DFT results

hybrid DFT (HSE06) predicts that SnSi7 in Cm has a calculated band gap of 0.8 eV.

DFT (r2SCAN) gives NiCuSb2 in P-3m1 ((11-20) biaxial strain, ε = +1%) (remark: without LO-TO splitting) a maximum zone-center phonon frequency (no LO-TO splitting) of 216 cm-1.

hybrid DFT (HSE06) gives Zn2In2O5 in R3m a ΔE_f of -1.5 eV atom⁻¹.

GAM predicts that MgNiP in P-6m2 has a volume of 15 A^3/atom.

WC predicts that CaCdF4 in P4/mmm has a ΔE_mix vs. Fm-3m CaF2 and Fm-3m CdF2 of 2.265 meV/atom.

DFT (r2SCAN) gives CaScSeS in R3m a DOS near E_F (about ±0.2 eV) of 0.452 states/eV per atom and an avg. Fermi velocity v_F of 4.733 10⁵ m/s.

DFT (r2SCAN) gives AgAlSe2O8 in C2/m a density of 4.489 g/cm^3, an average nearest-neighbor distance of 1.723 Å, a length of lattice vector a of 8.099 Å, a cell parameter along the b axis of 5.315 Å, an angle between the a and c axes of the conventional cell of 92.18 deg and a mean bond length between the Al site and its 6 nearest neighbours of 1.897 Å.

PET-MAD-S 1.6 (machine-learned potential) predicts that M-type LuTaO4 in C2/c has a volume of 12 A^3/atom. In experiments on LuTaO4 (P2/c), the volume is 11.92 Å³/atom (diffraction).